Calculated properties

| formula | symmetry | case | theory | remark | result | lab value |
|---|---|---|---|---|---|---|
| Ag4CaSb2 | R-3m | - | PET-OMat-S (machine-learned potential) | - | lowest zone-center optical phonon frequency (negative if imaginary) 46.81 cm^-1 | - |
| Rb3AgI2 | Immm | - | WC | doubtful | conduction-band effective mass 0.67 m_0 | - |
| Zn2Mg2SeTe3 | R3m | - | DFT-HSE06 | - | conduction-band effective mass 0.15 m_0 | - |
| Mo2RhCu | Pmmm | - | DFT-r2SCAN | - | e-ph coupling constant 0.639; mean free path le of conduction electrons at 300 K 6.369 nm | - |
| SnGe4SiN8 | R3m | - | DFT-PBEsol | without LO-TO splitting | top zone-centre optical mode 827 cm^-1 | - |
| La3Zn3Si2Ge | R32 | - | DFT-PBEsol | - | heat of formation -0.67 eV atom⁻¹ | - |
| Cu2SnO2 | C2/c | - | DFT-PBEsol | - | B0 71 GPa | - |
| β-WB | - | - | r2SCAN+SOC | - | average volume per atom 10.3 Å^3/atom | WB (I41/amd): volume = 10.27 Å³/atom (diffraction) |
| Ta8Zr3Nb | C2/m | - | PET-OMAD-S (machine-learned potential) | - | B0 135 GPa | - |
| orthorhombic Ba2In2O5 | - | uniaxially strained by -1.2% along [100] | DFT-r2SCAN | - | longest In–X distance (X = first-shell neighbor) 2.292 Å; mean strain normal to the load axis 0.455 % | - |
| cubic spinel CdIn2O4 | - | uniaxially strained by +0.5% along [001] | MGGAC | - | computed minimum vertical band gap 1.951 eV | - |
| LaMn2AlGaB | P4mm | - | SevenNet-0 (machine-learned potential) | - | c44 49.53 GPa; ν_VRH 0.300; polycrystalline longitudinal sound velocity 5.614 km/s; polycrystalline transverse sound velocity 2.999 km/s; Debye temperature ΘD from the average sound velocity 396.7 K | - |
| TaCr7 | I4/mmm | - | DFT-PBEsol | without LO-TO splitting | top zone-centre optical mode 332 cm^-1 | - |
| KRbAl2Te4 | P2/m | - | DFT-PBEsol | - | computed VBM–CBM gap 1.60 eV | - |
| Mg2Cd3HgTe6 | P3m1 | - | TPSS | - | computed VBM–CBM gap 0.69 eV | - |
| BeCdO2 | P-4m2 | - | DFT-PBEsol | doubtful | total (electronic + ionic) dielectric constant 12.2 | - |